First-principles data

[MACE-MPA-0 (a learned potential that was trained on PBE), at its own relaxed structure and not DFT's] Mo5Ge3 (space group P63/mcm): volume = 15.1 Å³ per atom
[vdW-DF-cx] MoB-type tungsten monoboride: volume = 10.3 Å³ per atom [experiment: volume = 10.27 Å³/atom (diffraction)]
[revPBE+D3] cesium arsenide (space group P6_3cm): volume = 48.1 Å³ per atom [experiment: volume = 46.77 Å³/atom (293 K, diffraction)]
[GGA-PBEsol] cubic double perovskite barium zinc tungstate: volume = 13.2 Å³ per atom [experiment: volume = 13.37 Å³/atom (diffraction)]
[vdW-DF3-opt2] cubic sodium tungstate: volume = 13.5 Å³ per atom [experiment: volume = 13.59 Å³/atom (298 K, diffraction)]
[LAK] Rb2Cu2TiS4 (space group P42/mcm): volume = 23.8 Å³ per atom [experiment: volume = 22.95 Å³/atom (153 K, diffraction)]
[BEEF-vdW] D0a NbNi3: volume = 12.6 Å³ per atom [experiment: volume = 12.44 Å³/atom (diffraction)]
[r²SCAN] L12 CrPt3 (space group Pm-3m): volume = 14.8 Å³ per atom [experiment: volume = 14.52 Å³/atom (diffraction)]
[BEEF-vdW] CsSc(SeO3)2 (space group Pnma): volume = 18.6 Å³ per atom [experiment: volume = 17.12 Å³/atom (298 K, diffraction)]
[optB86b-vdW] iron(II) bromide (space group P-3m1): volume = 24.1 Å³ per atom [experiment: volume = 25.63 Å³/atom (293 K, diffraction)]
[optB86b-vdW] PbCl2-type thorium disulfide (space group Pnma): volume = 22.2 Å³ per atom [experiment: volume = 22.29 Å³/atom (diffraction)]
[HSE06+D3] chalcopyrite zinc silicon arsenide (space group I-42d): volume = 20.8 Å³ per atom